DFT results

Calculations on TaPtS4 (P2/m) (at 6 GPa) with optB88-vdW yield a volume of 18.1 Å³ per atom.

Calculations on WZrS4 (P-6m2) with GFN1-xTB (tight binding) (remark: doubtful: it relaxed to a cell whose proportions differ from the given one's by over 8%) yield a volume of 19.0 Å³ per atom.

Calculations on CuIn2 (P-3m1) with PBE+D3(BJ) yield a volume of 20.5 Å³ per atom.

With PBE, we obtain for HfSnO4 (P2/c) a volume of 12.4 Å³ per atom.

With r2SCAN, we obtain for CuBiOTe (P4/nmm) a volume of 19.6 Å³ per atom.

With PBEsol, we obtain for Se (C2/m) (at 4.5 GPa) a volume of 20.6 Å³ per atom. In experiments on Se (P21/c) at ambient pressure, the volume is 29.81 Å³/atom (299 K, diffraction).

With PBEsol, we obtain for Lu3ZrSe4 (Pm-3m) a volume of 21.0 Å³ per atom.

With r2SCAN, we obtain for orthorhombic Ag2SO4 (Fddd) (-2% biaxial strain in the (100) plane) a volume of 13.5 Å³ per atom. When unstrained Ag2SO4 (Fddd) is measured, the volume is 13.40 Å³/atom (diffraction).

Calculations on Ga4N3P (Imm2) with LDA yield a volume of 13.3 Å³ per atom.

With PET-OMat-S (machine-learned potential), we obtain for Ti2N2O (Cc) a volume of 10.6 Å³ per atom.

Calculations on In4P2AsSb (R3m) with r2SCAN yield a volume of 28.7 Å³ per atom.

Calculations on MoNbAg2Al4 (Pmm2) (-2.4% biaxial strain in the (100) plane) with PET-MAD-S 1.6 (machine-learned potential) yield a volume of 15.6 Å³ per atom.

Calculations on InGaPAs (P3m1) with MACE-MPA-0 (machine-learned potential) yield a volume of 25.2 Å³ per atom.

With SevenNet-l3i5 (machine-learned potential), we obtain for Na2TiWO6 (R3) (-1% uniaxial strain along [11-20]) a volume of 11.6 Å³ per atom.

With MACE-MPA-0 (machine-learned potential), we obtain for TiTaSi4 (C2/m) (+1% biaxial strain in the (001) plane) a volume of 14.6 Å³ per atom.

Calculations on K3Cl2Br (P-3m1) (+2% biaxial strain in the (0001) plane) with PBE+D3(BJ) yield a volume of 28.6 Å³ per atom.

Calculations on MnAuAl4 (I422) (+0.75% uniaxial strain along [001]) with PBE yield a volume of 16.5 Å³ per atom.

With PBEsol, we obtain for B4NPSb2 (R3m) a volume of 13.4 Å³ per atom.

Calculations on Co2PdNiAs2 (P-62m) with PET-OMat-S (machine-learned potential) yield a volume of 13.2 Å³ per atom.

With PBEsol, we obtain for CsSbF6 (R-3) a volume of 18.9 Å³ per atom. Experiment gives it a volume of 18.62 Å³/atom (diffraction).

With PBE, we obtain for Mn3SnN (Pm-3m) a volume of 11.6 Å³ per atom.

With MACE-MPA-0 (machine-learned potential), we obtain for Sn3SiO8 (R-3) (-1% biaxial strain in the (0001) plane) a volume of 10.2 Å³ per atom.

With PBE+U, we obtain for K3VO3 (P213) a volume of 22.9 Å³ per atom.

With rev-vdW-DF2, we obtain for Sn3SeO6 (P-1) (+0.8% biaxial strain in the (001) plane) a volume of 16.5 Å³ per atom.

With PBE+D3(BJ), we obtain for GaVS2Se2 (P2/m) a volume of 19.2 Å³ per atom.

With PBEsol, we obtain for Pt2Si (I4/mmm) (+2.4% biaxial strain in the (110) plane) a volume of 15.9 Å³ per atom. Measurements on unstrained Pt2Si (I4/mmm) find a volume of 15.49 Å³/atom (diffraction).

With rev-vdW-DF2, we obtain for GeSiCSn (R3m) a volume of 18.3 Å³ per atom.

With r2SCAN, we obtain for cubic antiperovskite Cu3PdN a volume of 11.4 Å³ per atom.

Calculations on Sn7Si3 (Imm2) (+1% biaxial strain in the (001) plane) with PET-OMAD-S (machine-learned potential) yield a volume of 24.1 Å³ per atom.

Calculations on AuCu3Sn4 (C2/m) with PBE yield a volume of 20.8 Å³ per atom.

Calculations on Ru4Sn3Si (R3) with PET-OMat-S (machine-learned potential) yield a volume of 16.6 Å³ per atom.

With Stillinger-Weber (force field), we obtain for Zn4SSeTe2 (P3m1) a volume of 24.9 Å³ per atom.